## CN2SrZr2 (#164), (01-14) facet
DFT-r2SCAN results
work function: 2.63 eV

## AlC4NSi4 (#160)
r²SCAN+rVV10 results
volume: 10.3 Å³/atom

## GeSiB5 (Cm), (021) surface
DFT-r2SCAN results
remark: may be polar
surface energy: 2.51 J/m2

## VZn (#129)
DFT-r2SCAN results
bulk modulus: 113 GPa

## As4Ca2Cu6Li4S13 (#121), (100) facet
DFT-r2SCAN results
surface energy: 0.37 J/m2

## BaO8P2V (#12), element: Li
derived from the filling of voids (a learned potential's choice of filling) results
capacity on filling it with Li: 70 mAh/g

## LaSe3Tm (#63)
r²SCAN+rVV10 results
remark: 4f moments left out
net magnetic moment: 0.00 μB/atom

## MgSc2Te4 (Pnma), interstitial H
the study of a defect (r²SCAN+rVV10, against HSE06's band edges) results
defect's formation energy in mid-gap, under the growth that favours it: 1.61 eV

## pyrochlore Gd2Mo2O7
DFT-r2SCAN results
formation energy: -2.85 eV/atom

## AlGdNi4 (#65), (131) facet
DFT-r2SCAN results
work function: 4.07 eV

## Zn3Sn2Ge5P6 (I-43m)
r²SCAN+rVV10 results
bulk modulus: 77 GPa

## O47SbZr24 (#1)
DFT-r2SCAN results
theoretical band gap: 0.95 eV

## TaNi2 (I4/mmm)
DFT-r2SCAN results
volume: 12.9 Å³/atom
experiment: volume 13.23 Å³/atom (diffraction)

## FeSbTi (#62)
DFT-r2SCAN results
shear modulus: 43 GPa
Young's modulus: 113 GPa

## Ba3OSi (#62)
r²SCAN+rVV10 results
density: 4.99 g/cm³
energy above competing phases: -32 meV/atom
cohesive energy: 4.32 eV/atom

## Al3O6Sc (#146), Cl in an interstitial position
the study of a defect (r²SCAN, against HSE06's band edges) results
defect's formation energy in mid-gap, under the growth that favours it: 8.14 eV
mid-gap cost of interstitial Cl from its element: 6.94 eV

## Al2Be3Mg15 (#187)
DFT-r2SCAN results
density: 1.86 g/cm³
energy above competing phases: 160 meV/atom
cohesive energy: 2.06 eV/atom
states at Fermi level: 0.36 per eV per atom

## LuScMg4Rh4 (Cmmm), (010) surface, sites: 2
RPA, on RPBE's structures results
adsorption energy of CO in the RPA: -0.04 eV

## Ru4Sc2TaZr (#123)
DFT-r2SCAN results
density: 9.74 g/cm³
cohesive energy: 6.56 eV/atom
states at Fermi level: 0.257 per eV per atom

## C2O7S (#5), (103) facet
r²SCAN+rVV10 results
surface energy: 0.10 J/m2

## vanadium dioxyfluoride (VO2F) (#9)
r²SCAN+rVV10 results
density: 3.65 g/cm³
energy above competing phases: 52 meV/atom
cohesive energy: 5.50 eV/atom

## KSb3Th2 (#164)
r²SCAN+rVV10 results
formation energy: -0.94 eV/atom

## ordered In0.25Al0.75As (#31)
DFT-r2SCAN results
density: 4.26 g/cm³
energy above competing phases: 8 meV/atom
cohesive energy: 3.64 eV/atom

## VSbO5 (P2/c)
DFT-HSE06 results
theoretical least direct gap: 2.90 eV
theoretical band gap with spin-orbit coupling: 2.81 eV

## GeIrSe (#14)
DFT-r2SCAN results
bulk modulus: 148 GPa

## gadolinium aluminate (GdAlO3) (#194)
DFT-r2SCAN results
volume: 12.2 Å³/atom
experiment: GdAlO3 (Pnma): volume 10.38 Å³/atom (295 K, diffraction)

## Ga6In6IrLa4 (#229)
DFT-r2SCAN results
bulk modulus: 68 GPa

## Ag2CdSnSe4 (I-4)
DD-r²SCANH with spin-orbit coupling results
excess of the least direct gap over the band gap by DD-r2SCANH: 0.00 eV

## BaBi2CsNb3O12 (#8)
DFT-r2SCAN results
formation energy: -2.46 eV/atom

## Ba2Si2Te (#122)
DFT-r2SCAN results
volume: 39.9 Å³/atom

## Al7AsMn12O48Si11Zn (#1)
r²SCAN+U results
formation energy: -2.78 eV/atom

## BiScO4 (P2/c), (100) surface, on: anion
DFT-r2SCAN results
adsorption energy of H on an anion: -1.58 eV